Simulation summary

r²SCAN+U predicts that Ag2CuCo3O6 (P-3m1, trigonal) has a net spin moment of 0.00 μB per atom.

r2SCAN predicts that TaSi2N4 (P63/mmc, hexagonal) has a formation energy from the elements of -1.18 eV per atom.

r2SCAN predicts that ullmannite-type IrSbSe has a formation energy from the elements of -0.55 eV per atom.

HSE06 predicts that Sr5Ge2N6 (C2/c, monoclinic) has a calculated energy gap of 2.52 eV.

r²SCAN+rVV10 gives the (110) surface of irarsite (IrAsS) (P213) a γ_surf of 2.24 J/m².

DFT (r²SCAN+U) predicts that NiPd3O6 (Pbam, orthorhombic) (start: r²SCAN+U) has a band gap of the r2SCAN+U starting point for G0W0 of 0.38 eV.

PBEsol predicts that delafossite CuGaO2 (R-3m, rhombohedral) has a mean linear thermal expansion coefficient at 300 K (full QHA, PBEsol) of 7.4 ppm/K and a degree of cancellation of the positive part of the thermal expansion by negative-γ phonon modes at 300 K with the PBEsol functional of 1 %.

Experimentally, Nd2SiO5 (P21/c) has a thermal conductivity of 2.26 W/(m K) (polycrystal, 295 K, hot disk). Boltzmann equation in the hybrid HSE06 predicts that X1-Nd2SiO5 (temperature: 300) has a HSE06 lattice thermal conductivity κ_lat at 300 K, averaged over x, y and z of 3.39 W/mK, a HSE06 Boltzmann-transport lattice thermal conductivity κl along the poorest-conducting direction at 300 K of 2.82 W/mK, a lattice thermal conductivity anisotropy ratio κ_max/κ_min at 300 K (BTE, HSE06) of 1.42, a mean relative phonon linewidth at 300 K (HSE06) of 2.5 % and a fractional contribution of the wave-like channel to κph at T = 300 K (BTE, HSE06 force constants) of 14.36 %.

r2SCAN gives the (112) facet of TaW2B (Pmmn, orthorhombic) a vacuum work function of 4.53 eV.

r²SCAN+rVV10 gives Sc4Ni2Rh2SnTe3 (Cmm2, orthorhombic) an average volume per atom of 19.6 Å³ per atom.

r2SCAN gives CdSnP2 chalcopyrite a modulus of elasticity in shear of 32 GPa and a Young's modulus (Y) of 81 GPa.

r²SCAN+rVV10 predicts that Bi17Te2 (R-3m, rhombohedral) has a formation energy from the elements of -0.04 eV per atom.

r2SCAN predicts that Be8BC3 (Pm-3m, cubic) (spin-orbit: if heavy) has a ρ(300 K) for 8 nm × 8 nm wire (r2SCAN, SOC-corrected where applicable) of 25.0 μΩ-cm.

HSE06 predicts that Li2Si2O5 (Aem2, orthorhombic) has a calculated energy gap of 7.16 eV.

AMSET (on r²SCAN's bands) predicts that MgGa2SiAs4 (I-4) (wavelength: 670, thickness: 2500, diameter: 30, bias: 5, gap: HSE06, bands: semilocal) has a photodiode electron mobility μn of 1448.7 cm2/V·s and a photodiode hole mobility μh of 216.6 cm2/V·s.

PBEsol predicts that ZrNbC2 (P4/nmm, tetragonal) has a line resistivity at 8 nm linewidth and 300 K (square cross-section) of 31.2 μΩ-cm.

r2SCAN predicts that RbLuF4 (Cmcm, orthorhombic) has a modulus of elasticity in shear of 18 GPa and a Young's modulus (Y) of 45 GPa.

PBEsol gives B2 PdIn a net spin moment of 0.00 μB per atom.

HSE06 gives NaAlTe2 (P-1, triclinic) a calculated direct gap Eg^dir of 2.73 eV.

r2SCAN gives the (101) facet of ordered Ba0.5Sr0.5AgO2 (P4/mmm, tetragonal) a vacuum work function of 3.95 eV.

r2SCAN predicts that Mg(XeF2)2(AsF6)2 (Pbam, orthorhombic) has a high-frequency dielectric constant ε∞ (r2SCAN) of 2.10.

rev-vdW-DF2 predicts that HgTaS2 (P63/mmc, hexagonal) has a crystallographic density Dx of 8.48 g/cm3, an energy relative to the most stable decomposition products of 20 meV per atom and a density of states at the Fermi level of 0.62 per eV per atom.

r2SCAN predicts that Co20Zn3B6 (Fm-3m, cubic) has a crystallographic density Dx of 8.42 g/cm3, an energy relative to the most stable decomposition products of 63 meV per atom, a cohesive energy of the solid of 4.73 eV per atom and a density of states at the Fermi level of 0.95 per eV per atom.

r²SCAN+rVV10 gives Pd5CuZnH3 (I4mm, tetragonal) a net spin moment of 0.00 μB per atom.

r2SCAN predicts that the (111) facet of La2W2O9 (I213, cubic) has a γ_surf of 0.85 J/m².

r2SCAN gives Ni3Cu5Zn5Ga2 (P4mm, tetragonal) (remark: the magnetic order is undecided) a maximum magnetic moment on an individual atom of 0.06 μB, a μ0M of 0.01 T, a spin polarization ratio at the Fermi energy (absolute value) of 1 % and an energy advantage of parallel spin alignment over the best alternative arrangement of 0.2 meV per magnetic atom.

r2SCAN gives the (100) surface of Ba4GaAl5WO16 (I-4m2) a γ_surf of 1.11 J/m².

In the lab, GaN (P63mc) shows a thermal conductivity of 200 W/(m K) (single crystal, 1e+18 carriers per cm³, in the basal plane, 298 K, n-type, laser flash). r2SCAN gives zinc-blende GaN (F-43m, cubic) (temperature: 300) a lattice thermal conductivity along the most conductive direction at 300 K (BTE, r2SCAN) of 224.07 W/mK, an isotropic average of the lattice thermal conductivity tensor at 300 K without isotopic disorder (phonon Boltzmann equation, r2SCAN meta-GGA) of 322.87 W/mK, a four-phonon contribution to the total scattering rate of heat-carrying phonons at 300 K (BTE, r2SCAN) of 5.8 %, a Λ at κ_cum/κL = 0.5 (r2SCAN phonon BTE, 300 K) of 290.0 nm, a lattice thermal conductivity along the a axis at 300 K from the Boltzmann transport equation with r2SCAN of 224.07 W/mK and a lattice thermal cond. κ_latt ∥ b (T = 300 K, r2SCAN, Boltzmann eq.) of 224.07 W/mK.

Boltzmann equation in PET-MAD, on a structure that the potential relaxed and DFT didn't gives Pb5Bi4Sn2Te11Se2 (P-1) (temperature: 300) an average phonon thermal conductivity at 300 K from Boltzmann transport with an ML potential of 0.69 W/mK, a maximum directional lattice thermal conductivity κ_lat at T = 300 K (BTE with MLIP force constants) of 0.77 W/mK, a lattice thermal conductivity along the least conductive direction at 300 K (BTE, machine-learned potential) of 0.64 W/mK, a ratio of κL along the most conductive direction to that along the least conductive at 300 K (Boltzmann transport, ML interatomic potential) of 1.21, a κL,avg (300 K, isotopically pure, BTE, MLIP) of 0.69 W/mK and a mean ratio of phonon linewidth to phonon frequency at 300 K from the Boltzmann equation with MLIP force constants of 5.49 %.

r²SCAN+U gives YBiFe6(BO3)8 (P2, monoclinic) a net spin moment of 0.00 μB per atom.

r²SCAN+rVV10 predicts that Cs2BaCdBiAs (Pmc21, orthorhombic) has a crystallographic density Dx of 5.92 g/cm3, an energy relative to the most stable decomposition products of 30 meV per atom and a cohesive energy of the solid of 2.53 eV per atom.

r²SCAN's bands fitted to HSE06's (with spin-orbit coupling) predicts that CdAs4 (P41212) (temperature: 300, bands: hse06, carriers: holes, doping: 19) has a HSE06 band gap of the underlying bands, including spin–orbit coupling of 0.93 eV.